Simulation summary

MnCrNb$_{2}$ (Fm$\bar{3}$m) (+2% strain applied along the [001] axis) was studied in DFT (PBEsol), where its volume equals 14.3 A^3/atom.
GaAl4N2P3 (I-4m2) was studied in LC-ωPBE, where its volume equals 15.4 A^3/atom.
Within DFT (r2SCAN), CdAg$_{2}$GeTe$_{4}$ (I$\bar{4}$2m) is found to have a volume of 32.3 A^3/atom.
CdGa4Bi4Se (R3m) was studied in r2SCAN+SOC, where its volume equals 31.7 A^3/atom.
NbTaHfC$_{3}$ (P4mm) was studied in r2SCAN+rVV10, where its volume equals 11.6 A^3/atom.
tin dioxide (P3$_{2}$21) was studied in LDA+U, where its volume equals 14.4 A^3/atom. When SnO2 (P42/mnm) is measured, the volume is 11.91 Å³/atom (diffraction).
SnAu$_{2}$Sr (R$\bar{3}$m) was studied in SCAN, where its volume equals 25.2 A^3/atom.
ScCaSe$_{2}$ (P4/mmm) was studied in DFT (PBEsol), where its volume equals 22.0 A^3/atom.
Within rVV10, Zr$_{3}$S$_{3}$Se$_{2}$Te (Cm) is found to have a volume of 25.8 A^3/atom.
silicon monotelluride (F$\bar{4}$3m) was studied in rev-vdW-DF2, where its volume equals 34.9 A^3/atom.
La$_{2}$RbCsO$_{4}$ (P$\bar{6}$m2) was studied in SevenNet-0 (machine-learned potential), where its volume equals 20.8 A^3/atom.
Within DFT (r2SCAN), rock-salt zirconium nitride (+1.2% strain applied along the [001] axis) is found to have a volume of 12.1 A^3/atom. Measurements on unstrained ZrN (Fm-3m) find a volume of 11.99 Å³/atom (diffraction).